hexagonal TiS (P-6m2)
functional: PET-OMAD-S (machine-learned potential)
V/N: 14 A^3/atom
experimental value: TiS (R-3m): volume 14.86 Å³/atom (diffraction)

hexagonal V2SiN2S2 (P-6m2), (0001) biaxial strain, ε = -1.6%
functional: MACE-MPA-0 (machine-learned potential)
V/N: 11 A^3/atom

tetragonal Nd2NiO4 (I4/mmm), under 3 GPa pressure
functional: rigid-ion Morse (force field)
remark: not the ground state
V/N: 13 A^3/atom
experimental value: Nd2NiO4 (I4/mmm) at ambient pressure: volume 12.96 Å³/atom (diffraction)

hexagonal Mo3InSe3 (P63/m), +1.5% [11-20] uniaxial strain
functional: LDA
V/N: 21 A^3/atom

Cu2CoMnO4 (I-4m2), -0.5% biaxial strain in the (001) plane
functional: MACE-MPA-0 (machine-learned potential)
remark: doubtful: it relaxed to a cell whose proportions differ from the given one's by over 8%
V/N: 11 A^3/atom

trigonal Ge2Si3C5 (P3m1), (0001) biaxial strain, ε = +1.5%
functional: PET-OMat-S (machine-learned potential)
V/N: 11 A^3/atom

SiBr4 (P21/c)
functional: r2SCAN+D3(BJ)
V/N: 33 A^3/atom
experimental value: volume 33.91 Å³/atom (147 K, diffraction)

tetragonal CdFe2O4 (I41/amd), (001) biaxial strain, ε = +2%
functional: MACE-MPA-0 (machine-learned potential)
V/N: 13 A^3/atom

rhombohedral W4Ti (R-3m)
functional: PBEsol
V/N: 16 A^3/atom

YScO3 (P63/mmc), +0.8% uniaxial strain along [1-100]
functional: PBE
V/N: 14 A^3/atom

Ga4Te2SeS (P3m1), -1.2% biaxial strain in the (0001) plane
functional: PET-MAD-S 1.6+D3(BJ) (machine-learned potential)
V/N: 26 A^3/atom

tetragonal ReMoO6 (P4/mmm), (001) biaxial strain, ε = -1%
functional: PET-MAD-S 1.6 (machine-learned potential)
V/N: 13 A^3/atom